{"compound": "calcite-type GaBO3", "system": "neutral oxygen vacancy defect", "method": "HSE06 hybrid DFT", "total magnetic moment change ΔM upon vacancy formation [μB]": 0.00}
{"compound": "CaSi2B2O8", "space_group": "Pnma", "system": "(010) surface", "method": "r2SCAN meta-GGA", "E_surf [J m-2]": 0.94}
{"compound": "Ba26TmO26N", "space_group": "Fm-3m", "method": "r²SCAN0", "remark": "4f levels left out", "computed band-gap energy [eV]": 3.14}
{"compound": "Cu31YCa16O64", "space_group": "P-1, triclinic", "method": "r²SCAN+U, from the elastic constants", "longitudinal elastic wave velocity of the polycrystalline aggregate [km/s]": 6.39, "v_t (polycrystal) [km/s]": 3.40, "elastic Debye temperature [K]": 497}
{"compound": "Y8C5", "space_group": "C2/m, monoclinic", "method": "r2SCAN meta-GGA", "volume per atom [Å^3/atom]": 20.9}
{"compound": "VLaO4", "space_group": "I41/a, tetragonal", "method": "HSE06 hybrid DFT", "formation energy [eV/atom]": -3.12}
{"compound": "YHf2Re6", "space_group": "I41/amd", "method": "r2SCAN meta-GGA", "crystallographic density D_x [g/cm^3]": 16.40, "energy above the lowest-energy combination of other phases [meV/atom]": 62, "crystal binding energy relative to isolated atoms [eV/atom]": 7.21, "total density of states (TDOS) at E_F [per eV per atom]": 0.97}
{"compound": "Al2BiLaO6", "space_group": "Cmc21, orthorhombic", "method": "r2SCAN meta-GGA", "bulk modulus K [GPa]": 167}
{"compound": "ZnCuNiLiSb2", "space_group": "R3m, rhombohedral", "method": "r²SCAN+rVV10", "modulus of rigidity (G) [GPa]": 36, "E-modulus [GPa]": 95}
{"compound": "Ir3RuNa4Ge4", "space_group": "Pm, monoclinic", "method": "r2SCAN meta-GGA", "bulk modulus K [GPa]": 109}
{"compound": "AuCs2H2(112)", "space_group": "I4/mmm, tetragonal", "method": "r²SCAN+rVV10", "E_vac − E_F [eV]": 2.00}
{"compound": "Ti4Ni7MgO16(11-26)", "space_group": "R-3m, rhombohedral", "method": "r2SCAN meta-GGA", "E_surf [J m-2]": 1.71}
{"compound": "Zr5CN4", "space_group": "R-3m, rhombohedral", "method": "r2SCAN meta-GGA", "bulk modulus K [GPa]": 255}
{"compound": "Bi4Pb3Pd3", "space_group": "I422, tetragonal", "method": "r²SCAN+rVV10", "crystallographic density D_x [g/cm^3]": 11.97, "energy above the lowest-energy combination of other phases [meV/atom]": 35, "crystal binding energy relative to isolated atoms [eV/atom]": 3.45, "total density of states (TDOS) at E_F [per eV per atom]": 0.42}
{"compound": "Th3CeO8", "space_group": "I-43m, cubic", "system": "ion: Cu, by: interstitial, directions: 1", "method": "a search for hops corrected in HSE06 (with a learned potential, which alone relaxed some or all structures)", "HSE06 migration barrier of interstitial Cu along the lowest-energy path [eV]": 2.85}
{"compound": "CaSi2Se5", "space_group": "Cmce, orthorhombic", "method": "r2SCAN meta-GGA", "crystallographic density D_x [g/cm^3]": 3.54, "energy above the lowest-energy combination of other phases [meV/atom]": 30, "crystal binding energy relative to isolated atoms [eV/atom]": 3.95}
{"compound": "3R-TaSe2(0001)", "space_group": "R3m, rhombohedral", "method": "r²SCAN+D4", "E_surf [J m-2]": 0.14}
{"compound": "GaZnPS", "space_group": "Pmm2, orthorhombic", "method": "r2SCAN meta-GGA", "formation energy [eV/atom]": -0.73}
{"compound": "NiLa2BaO5", "space_group": "I4/mcm, tetragonal", "method": "r2SCAN meta-GGA", "formation energy [eV/atom]": -2.92}
{"compound": "InRu2Pa(331)", "space_group": "Fm-3m, cubic", "method": "r²SCAN+rVV10", "E_surf [J m-2]": 1.53}
{"compound": "Bi2O3", "space_group": "Pccn", "method": "HSE06 hybrid DFT", "volume per atom [Å^3/atom]": 19.2, "experimental value": "volume 17.62 Å³/atom (293 K, diffraction)"}
{"compound": "Na3As", "space_group": "P63cm, hexagonal", "method": "HSE06 hybrid DFT", "net spin moment [μB per atom]": 0.00}
{"compound": "Ni5HoSi3", "space_group": "Pnma, orthorhombic", "method": "r2SCAN meta-GGA", "remark": "4f levels left out", "computed band-gap energy [eV]": 0.00}
{"compound": "PdSbO4(110)", "space_group": "I41md, tetragonal", "method": "r2SCAN meta-GGA", "E_vac − E_F [eV]": 6.97}
{"compound": "Rh2IrS4", "space_group": "C2/m", "system": "(20-1) surface", "method": "r²SCAN+rVV10", "E_surf [J m-2]": 0.61}
{"compound": "LaPtCd2", "space_group": "Cmcm", "system": "(130) surface", "method": "r²SCAN+rVV10", "E_surf [J m-2]": 1.22}
{"compound": "Al7GaMn3CaTe16", "space_group": "P1, triclinic", "method": "HSE06 hybrid DFT", "crystallographic density D_x [g/cm^3]": 4.51, "energy above the lowest-energy combination of other phases [meV/atom]": 47}
{"compound": "Ag2SrSiS4", "space_group": "I222, orthorhombic", "method": "r²SCAN+rVV10", "net spin moment [μB per atom]": 0.00}
{"compound": "ZnCdTe2", "space_group": "I-42d, tetragonal", "method": "r2SCAN meta-GGA", "volume per atom [Å^3/atom]": 31.9}
{"compound": "Cu8Sm3KSi8", "space_group": "P4/mmm, tetragonal", "method": "r2SCAN meta-GGA", "volume per atom [Å^3/atom]": 16.3}
{"compound": "MoNb4O13", "space_group": "Pmm2, orthorhombic", "method": "r2SCAN meta-GGA", "volume per atom [Å^3/atom]": 14.0}
{"compound": "LaRbGeO4", "space_group": "Pnma, orthorhombic", "method": "HSE06 hybrid DFT", "computed direct gap E_g^dir [eV]": 5.25}